At the DD-PBE0 level, K2MgH3F (Immm) (pressurized to 3 GPa) shows a calculated E_gap of 6.52 eV.
At the DFT-PBEsol level, L12 TiRh3 (-3% uniaxial strain parallel to [111]) shows a calculated E_gap of 0.00 eV. Experimentally, unstrained TiRh3 (Pm-3m) has a band gap of 0 eV (a metal, no gap).
According to DFT-HSE06, Ga4AlP4Sb (Imm2) has a calculated E_gap of 1.40 eV.
According to DFT-HSE06, Na2CuPS4 (I-42m) has a calculated E_gap of 2.70 eV.
At the DFT-HSE06 level, SrNi2Zn2 (Fmmm) shows a calculated E_gap of 0.00 eV.
At the DFT-r2SCAN level, InGaYP3 (P63mc) shows a calculated E_gap of 0.98 eV.
According to PBE0, InAl5N4As2 (R3) (+2.4% biaxial strain in the (0001) plane, other dimensions held) has a calculated E_gap of 2.10 eV.
According to TASK, AlBAs2 (R3m) (pressurized to 5 GPa) has a calculated E_gap of 1.25 eV.
At the HSEsol level, Hf6PtAl2 (P-62m) shows a calculated E_gap of 0.00 eV.
According to mBJ, Ag2YBiTe4 (P2/m) has a calculated E_gap of 0.28 eV.
According to rSCAN, CsRbNaP (P63mc) has a calculated E_gap of 0.64 eV.
At the DFT-r2SCAN level, RuNiSn4 (R-3m) shows a calculated E_gap of 0.00 eV.
According to HISS, In5N4As (Imm2) has a calculated E_gap of 0.00 eV.
At the DFT-HSE06 level, CsRbKSb (F-43m) shows a calculated E_gap of 1.52 eV.
According to DFT-PBEsol, ScGaAlN3 (I4mm) (under biaxial strain of +1.5% in the (110) plane) has a calculated E_gap of 0.71 eV.
According to r²SCAN+D3(BJ), Y2H2SeS3 (Pm) has a calculated E_gap of 2.34 eV.
At the r²SCAN+SOC level, YInF4 (C2/c) shows a calculated E_gap of 3.02 eV.
According to evGW0@r²SCAN, Li3ReO4 (I-42m) (at 5 GPa) has a calculated E_gap of 2.72 eV.
According to DFT-HSE06, ZnPbAs2 (I-42d) (keeping the ZnGeAs2 lattice) has a calculated E_gap of 0.37 eV.
According to OFR2, Pd3CuAu2In6 (R-3) has a calculated E_gap of 0.00 eV.
At the PBEsol+D3(BJ) level, PbO (Imm2) (under biaxial strain of +1.6% in the (001) plane) shows a calculated E_gap of 1.15 eV. When unstrained PbO (tetragonal alpha-PbO (litharge), P4/nmm) is measured, the band gap is 1.8 eV (single crystal, reflectivity).
At the DFT-HSE06 level, MgPb2Br5Cl (Cm) shows a calculated E_gap of 3.94 eV.
At the DFT-PBEsol level, V2NiPd5 (I4/mmm) shows a calculated E_gap of 0.00 eV.
According to HSE06+D3(BJ), Ca2P (R-3m) has a calculated E_gap of 0.00 eV.
According to HSE06+D3(BJ), As2SSe2 (R-3m) has a calculated E_gap of 0.68 eV. When As2SSe2 (amorphous) is measured, the optical gap is 1.94 eV.
According to DFT-HSE06, SnSi3 (Cmcm) has a calculated E_gap of 0.82 eV.
At the DFT (LDA) level, Sr3As2 (P-3m1) shows a calculated E_gap of 0.41 eV.
According to DFT-r2SCAN, SrCa3Te4 (Cmmm) has a calculated E_gap of 2.00 eV.
At the WC level, TiAuZn2 (Fm-3m) shows a calculated E_gap of 0.00 eV.
At the DFT-HSE06 level, YCoH6 (R-3m) shows a calculated E_gap of 2.43 eV.
According to DFT-HSE06, open-framework Si (Si24) (+0.8% uniaxial strain parallel to [010]) has a calculated E_gap of 1.06 eV. Experimentally, unstrained Si (Cmcm) has a band gap of 1.29 eV (powder, optical absorption edge).
According to r²SCAN+D3(BJ)-ATM, Ca2MgTe3 (Immm) has a calculated E_gap of 2.14 eV.